ordered Cd0.25Zn0.75Se0.5S0.25Te0.25 in Cm, No. 8; LDA; reciprocal of the direction-averaged inverse hole effective mass 0.200 mₑ
S3 Se1 Ta1 W1 in P3m1, No. 156; rVV10; atomic volume 20 A^3/atom
B1 Be2 F2 Fr1 O3 in R32, No. 155; rSCAN; reciprocal of the direction-averaged inverse hole effective mass 2.309 mₑ
Sc2S3 (scandium(III) sulfide) in Immm, No. 71, fixed Sc2Se3 cell; LDA; calculated band gap 1.2 eV [measured: Sc2S3 (Fddd): optical gap 2.53 eV (at an unstated temperature, by diffuse reflectance, on a powder)]
C1 N1 Nb1 Zr1 in P21/m, No. 11; PET-OMat-S (machine-learned potential); shear modulus (VRH average) 132.3 GPa; Young's modulus (Voigt–Reuss–Hill average) 336.8 GPa; VRH Poisson's ratio 0.273; aggregate compressional wave velocity V_P 7.602 km s⁻¹; shear sound speed (polycrystalline) 4.251 km s⁻¹; Debye characteristic temperature from elastic data 616.9 K
Cu1 Ga1 Zn2 in P4/mmm, No. 123; HISS (remark: doubtful); mean magnitude of the group velocity on the Fermi surface 12.78 10⁵ m/s
MgYScAu2 in I-4m2; PBEsol; lowest optical phonon frequency at Γ (imaginary shown as negative) 69.15 cm-1
Au1 H2 Li1 in R-3m, No. 166, -3% axial strain along [11-20] at fixed cross-section; LDA (remark: without LO-TO splitting); maximum zone-center phonon frequency (no LO-TO splitting) 2009 cm-1
Ge1 Pt1 Ru3 Si3 in P4mm, No. 99; PET-MAD-S 1.6 (machine-learned potential); lowest optical phonon frequency at Γ (imaginary shown as negative) 47.63 cm-1
Cu8 Ga1 in I4/mmm, No. 139; r²SCAN; atomic volume 12 A^3/atom
BaCN2 (barium cyanamide) in R-3m, No. 166; GW (G₀W₀@r2SCAN); calculated min. direct gap 5.774 eV
In1 Sc1 Se3 Zn1 in Cmcm, No. 63; r²SCAN; a-axis lattice constant 3.939 Å; unit cell dimension b 14.52 Å; length of lattice vector c 10.43 Å; crystallographic density D_x 5.146 g/cm3; mean nearest-neighbour distance 2.632 Å; shortest Se nearest-neighbour distance 2.416 Å
Hf1 P2 Sc1 in I41/amd, No. 141; PET-OMAD-S (machine-learned potential); lowest optical phonon frequency at Γ (imaginary shown as negative) 87.57 cm-1
In1 S3 Sc1 in P21/m, No. 11, ε_[010] = -0.75%, uniaxial; HSE06+D3; calculated band gap 2.8 eV
C1 N3 Ta4 in Cmm2, No. 35; HSE06 (remark: doubtful: it includes the strain energy of another functional's geometry); formation energy from the elements -1.1 eV/atom
Nb5Ag in P4/mmm; PBEsol; lowest optical phonon frequency at Γ (imaginary shown as negative) 70.34 cm-1
Co2 Ni1 Pt1 in I4/mmm, No. 139, (100) plane strained biaxially by -2%; PBEsol; atomic volume 12 A^3/atom
Se2 Zr3 in I4/mmm, No. 139; r2SCAN+D3(BJ); atomic volume 21 A^3/atom
Bi1 Cu1 Hf1 S4 in Imma, No. 74; r²SCAN; lowest optical phonon frequency at Γ (imaginary shown as negative) 40.39 cm-1; lattice thermal conductivity at 300 K, averaged over x, y and z 2.107 W/(m K); isotopically pure lattice thermal conductivity κ_pure at 300 K, averaged over x, y and z 2.110 W/(m K)
Ag1 Sc1 Te2 in P3m1, No. 156; PBEsol (remark: without LO-TO splitting); maximum zone-center phonon frequency (no LO-TO splitting) 220 cm-1
Al1 Zr5 in Cmmm, No. 65; r2SCAN+rVV10; formation energy from the elements -0.2 eV/atom
MgCd2Zn2Se5 in R3m; vdW-DF2; calculated band gap 0.8 eV
Co1 Si1 Ti4 in I422, No. 97; HSE06; mean density of states in a window of roughly ±0.2 eV centred on E_F 0.849 states/eV per atom
ordered Sc0.2In0.6Al0.2N in R3m, No. 160; DD-RSH-CAM; calculated band gap 1.6 eV
Ac1 Lu1 Te3 in Cmcm, No. 63; HSE06 (remark: without LO-TO splitting); maximum zone-center phonon frequency (no LO-TO splitting) 161 cm-1
ordered Mg0.5Hg0.5SnP2 in I-4, No. 82, ε_[001] = -1.6%, uniaxial; PBEsol; calculated band gap 0.5 eV
Ba4 Br1 I4 P1 in C2/m, No. 12, (100) plane strained biaxially by -1.6%; PBEsol; E_strained − E_unstrained 3.179 meV per atom; average in-plane normal stress (+ tensile, − compressive) -0.777 GPa
ordered In0.5Al0.5P in I-42d, No. 122, (001) plane strained biaxially by +3%; PBEsol (remark: without LO-TO splitting); maximum zone-center phonon frequency (no LO-TO splitting) 417 cm-1
La3BiAs2 in Immm; HSE06 (remark: without LO-TO splitting); maximum zone-center phonon frequency (no LO-TO splitting) 157 cm-1
MgCu4Zn in F-43m; r2SCAN+SOC; atomic volume 13 A^3/atom
Ge3 Pt1 Sr1 in Fmm2, No. 42; AM05; mean density of states in a window of roughly ±0.4 eV centred on E_F 0.311 states/eV per atom
ordered Si0.5Ge0.5S2 in I41/a, No. 88; LDA; reciprocal of the direction-averaged inverse hole effective mass 0.909 mₑ; largest normal-mode wavenumber at the simulation cell's Brillouin-zone center 587.6 cm-1; ΔH_mix relative to GeS2 (P42/nmc) and SiS2 (P42/nmc) -4.056 meV per atom